r²SCAN gives Ba2CdF6 (P-3m1) (on the lattice of Ba2MgF6) a computed minimum direct band gap of 6.357 eV. PET-OMAD-S (machine-learned potential) gives NiAs-type AlAs (P63/mmc) a cell volume per atom of 18.0 Å³ per atom. Experimentally, AlAs (F-43m) has a volume of 22.67 Å³/atom (diffraction). r²SCAN predicts that Cd6SeS3Te2 (C2) (+3.6% shear strain between [100] and [010]) has a strain energy E$_s$ of 2.495 meV per atom and a shear stress of 0.768 GPa. SevenNet-0+D3(BJ) (machine-learned potential) gives HgKRbTe (F-43m, cubic) a cell volume per atom of 36.2 Å³ per atom. PET-MAD-S 1.6 (machine-learned potential) gives Ir$_5$Ta$_3$ (Amm2, orthorhombic) (12 GPa) a lowest zone-centre optic mode frequency (negative when imaginary) of 85.44 1/cm. PBEsol predicts that fluorite-type cobalt disilicide (+2% (110) biaxial strain) has an electronic density of states near the Fermi level (within about 0.2 eV) of 0.357 states/eV per atom, an average Fermi velocity of 7.152 10⁵ m/s, a directionally averaged bare plasma frequency of 6.343 eV, a direction-averaged ρλ of 9.337 10⁻¹⁶ Ω m², a strain energy E$_s$ of 9.370 meV per atom and a half-trace of the in-plane stress tensor (compression negative) of 5.502 GPa. When unstrained CoSi2 (Fm-3m) is measured, the plasma energy is 5.8 eV (optical). SCAN+rVV10 predicts that In₂GaAlP₄ (Pm) (-2% [010] uniaxial strain) has a computed bandgap energy of 1.26 eV. As measured, unstrained Al0.25Ga0.25In0.5P (alloy, F-43m) has a band gap of 2.25 eV (disordered alloy, at direct-indirect crossover composition). LMBJ predicts that AuGaTi (F-43m, cubic) (fixed HfAuGa cell) has a computed bandgap energy of 0.63 eV. r²SCAN gives CdHgS$_4$Zn$_2$ (Cm, monoclinic) (uniaxial [010] strain of +0.75%) a strain energy E$_s$ of 0.253 meV per atom and a uniaxial stress (tension positive) of 0.481 GPa. r2SCAN+D3(BJ) predicts that Zr₂SSeTe₂ (P3m1) (+1% [112̄0] uniaxial strain, lateral dimensions fixed) (remark: without LO-TO splitting) has a highest-frequency Γ mode without LO–TO splitting of 288 1/cm. HSE06 gives CrFeV$_4$ (P4/mmm, tetragonal) a computed bandgap energy of 0.00 eV. optB88-vdW predicts that CdHgS2 (P-4m2) (at 8 GPa) has a lowest zone-centre optic mode frequency (negative when imaginary) of -26.33 1/cm.